BC2N in P2221, +1% uniaxial strain along [001] / GGA-PBEsol / atomic volume 5.9 Å³ per atom
LiIr in P-6m2, no. 187 / SCAN / atomic volume 12.9 Å³ per atom [lab value: volume = 13.36 Å³/atom (diffraction)]
NiSe in P4/nmm, no. 129 / rev-vdW-DF2 / atomic volume 17.3 Å³ per atom [lab value: NiSe (P63/mmc): volume = 15.55 Å³/atom (diffraction)]
InBPSb in R3m, no. 160, at 3 GPa / PBE+D3(BJ) / atomic volume 21.1 Å³ per atom
KBiHf2O6 in Amm2, at 10 GPa / r²SCAN / atomic volume 13.2 Å³ per atom
WPt in P4/mmm, -3% uniaxial strain along [110] / GGA-PBE / atomic volume 15.5 Å³ per atom
tetragonal TiH₂, -0.8% biaxial strain in the (001) plane / vdW-DF2 / atomic volume 7.6 Å³ per atom [lab value: unstrained TiH2 (I4/mmm): volume = 7.25 Å³/atom (diffraction)]
InB₃Sb₄ in P-43m, no. 215 / vdW-DF-cx / atomic volume 22.3 Å³ per atom
In₂FBr in P4/mmm, no. 123 / PET-MAD-S 1.6 (machine-learned potential) / atomic volume 29.9 Å³ per atom
Rb2CrF6 in Fm-3m / GGA-PBE / atomic volume 17.9 Å³ per atom [lab value: volume = 17.20 Å³/atom (diffraction)]
CaPbSn₂O₆ in Pmm2, no. 25 / PBE+D3(BJ) / atomic volume 13.9 Å³ per atom
TaTi₂PdSi₄ in Pmmm, no. 47 / GGA-PBE / atomic volume 15.0 Å³ per atom